DFT results

compound  space group  case  experimental value  theory  remark  result
CPb₈Si₇  R3m, rhombohedral  -  -  r2SCAN  -  theoretical density 6.808 g/cm3; nearest-neighbor distance averaged over all atoms 2.545 Å; a 4.274 Å; c-axis length 86.33 Å; mean distance between the Pb site and its first-shell neighbors 2.718 Å
N₃Sc₂Zr  P-3m1, trigonal  -  -  r²SCAN+SOC  -  near-Fermi-level density of states (DOS, window half-width ≈ 0.2 eV) 0.167 states/eV per atom
wurtzite InP  -  uniaxial strain ∥ [1-100]: +1%  unstrained InP (F-43m): electron mobility = 5400 cm²/(V s) (300 K, handbook's upper value for pure samples), hole mobility = 150 cm²/(V s) (295 K)  PBEsol on HSE06 bands + spin-orbit coupling  -  mean mobility of electrons over crystal directions at room temperature 3675 cm²/Vs; longitudinal electron mobility (parallel to stress, 300 K) 3524 cm²/Vs; mean transverse electron mobility (⊥ to the loading axis, 300 K) 3751 cm²/Vs; isotropically averaged hole mobility (T = 300 K) 193.8 cm²/Vs; hole mobility parallel to the applied stress at room temperature 108.7 cm²/Vs; μp (⊥ stress, avg., 300 K) 236.3 cm²/Vs
Cd₂InO₈Sc₃  R-3m, rhombohedral  ε_biax = -1.2% in the (0001) plane  -  r²SCAN+D3(BJ)  -  mean atomic volume 13 Å³/atom
CdS₃TeZn₃  Amm2, orthorhombic  -  -  PET-MAD-S 1.6 (machine-learned potential)  -  mean atomic volume 23 Å³/atom
Na2PbCdCl6  R3  +1.5% uniaxial strain along [1-100]  -  HSE06  -  calculated band gap Eg 4.6 eV
SiC  P3m1  -  SiC (R3m): volume = 10.33 Å³/atom (diffraction)  non-SCC DFTB (tight binding)  -  mean atomic volume 11 Å³/atom
HfCl3Br  Pmn21  -  -  r²SCAN+D3(BJ)  without LO-TO splitting  top zone-centre optical mode 392 cm⁻¹
A15 V3Pb  Pm-3n  -  volume = 15.04 Å³/atom (diffraction)  rVV10  -  mean atomic volume 16 Å³/atom
AsGaIn₄Sb₄  Imm2, orthorhombic  -  -  PET-OMat-S (machine-learned potential)  -  Debye temperature (elastic) 199.6 K
MgGe2O5  Cmcm  -  -  PBEsol  -  incompressibility 172 GPa
Li2SrSe2  P-3m1  -  -  PET-OMat-S (machine-learned potential)  -  heat of formation -1.6 eV/atom
CdZn4S4Se  R3m  -  -  PBEsol  -  mean atomic volume 21 Å³/atom
InLu₂Se  R-3m, rhombohedral  -  -  PBEsol  -  direction-averaged ρλ 18.31 10⁻¹⁶ Ω m²; ρ0λ within the basal plane 17.45 10⁻¹⁶ Ω m²; c-axis resistivity scaling figure of merit (ρ0λ) 20.30 10⁻¹⁶ Ω m²; Poisson's ratio (Hill) 0.289; longitudinal wave speed cL in a polycrystal 3.597 km/s; transverse acoustic velocity vT in polycrystalline form 1.960 km/s
BCu₂GaTe₄  I-4, tetragonal  -  -  PBEsol  -  incompressibility 66 GPa
BaMg₂Sb₄Sr₃  Cm, monoclinic  -  -  r2SCAN  -  Sb–neighbour distance averaged over the 2 closest atoms 2.941 Å
AgPPt₅  P4/mmm, tetragonal  -  -  MACE-MPA-0 (machine-learned potential)  -  heat of formation -0.2 eV/atom
LaO₂ScSe₂  Aea2, orthorhombic  -  -  r²SCAN-L  doubtful  harmonic average of the effective mass of holes over crystal directions 0.582 m_0
S₃Se₂Sn₃Te  P3m1, trigonal  -  -  rVV10+SOC  -  near-Fermi-level density of states (DOS, window half-width ≈ 0.2 eV) 0.462 states/eV per atom
AlLuO₃  P2₁/m, monoclinic  -  AlLuO3 (Pnma): refractive index = 1.94 (single crystal, at 365 nm, Ce-activated)  PBEsol  -  lowest q = 0 optical phonon frequency ν_opt (minus sign if imaginary) 125.1 cm⁻¹; ⟨ε∞⟩ 3.426; static refractive index n(0) averaged over directions 1.851
AuPtRuV  Pmmm, orthorhombic  -  -  r2SCAN  doubtful  a 3.813 Å; unit-cell parameter b 3.869 Å; c-axis length 4.046 Å; theoretical density 15.13 g/cm3; nearest-neighbor distance averaged over all atoms 2.716 Å
rock-salt CaO  Fm-3m  -3% biaxial strain in the (111) plane  unstrained CaO (lime, cubic, Fm-3m): refractive index = 1.84 (at 589 nm)  HSE06+BSE  -  n at 589 nm including e–h interaction 2.062
BrLi₁₀N₃  P-6m2, hexagonal  ε_biax = -1% in the (0001) plane  -  HSE06  -  mean atomic volume 13 Å³/atom
Au₂S₂Se₂SiZn  C2, monoclinic  same cell size and shape as Ag₂ZnSiSe₂S₂  -  HSE06  doubtful: this method may have relaxed the cell to another structure than the given one  calculated minimum vertical band gap 2.649 eV
Cu₂S₂SiTe₂Zn  C2, monoclinic  -  -  vdW-DF-cx  -  mean atomic volume 22 Å³/atom
beta-GeO₈P₂Sr  -  uniaxial strain ∥ [010]: -0.5%  -  r2SCAN  -  calculated band gap Eg 5.3 eV
Zn7Se5Te2  R3m  -  -  Stillinger-Weber (force field)  -  incompressibility 77 GPa
InMo₃  Cmmm, orthorhombic  same cell size and shape as Nb₃In  -  PBEsol  -  near-Fermi-level density of states (DOS, window half-width ≈ 0.2 eV) 0.749 states/eV per atom; mean carrier speed at the Fermi energy 4.525 10⁵ m/s; intraband plasma frequency ωp (isotropic average) 5.360 eV; direction-averaged ρλ 9.184 10⁻¹⁶ Ω m²
zincblende GaN  -  ε_biax = +2.4% in the (110) plane  -  GFN1-xTB (tight binding)  -  energy difference ΔE with respect to the unstrained lattice 8.925 meV per atom; mean in-plane normal stress in the tension-positive convention 4.443 GPa
Ru₃W  P6₃/mmc, hexagonal  -  -  r²SCAN+rVV10  -  near-Fermi-level density of states (DOS, window half-width ≈ 0.2 eV) 1.013 states/eV per atom
O₂PbTiZr  Cmcm, orthorhombic  -  -  HSE06  -  near-Fermi-level density of states (DOS, window half-width ≈ 0.4 eV) 0.216 states/eV per atom; electron spin polarization in an energy window around EF 37.62 %; maximum local spin moment 0.916 μB; mixing enthalpy with respect to I4/mmm Zr₂PbO₂ and I4/mmm Ti₂PbO₂ -10.29 meV per atom
HgS₄Sn₃  Cmmm, orthorhombic  -  -  r2SCAN  -  near-Fermi-level density of states (DOS, window half-width ≈ 0.2 eV) 0.160 states/eV per atom; Voigt–Reuss–Hill shear modulus 19.41 GPa; E_Hill 52.71 GPa; Poisson's ratio (Hill) 0.358; longitudinal wave speed cL in a polycrystal 3.810 km/s; transverse acoustic velocity vT in polycrystalline form 1.792 km/s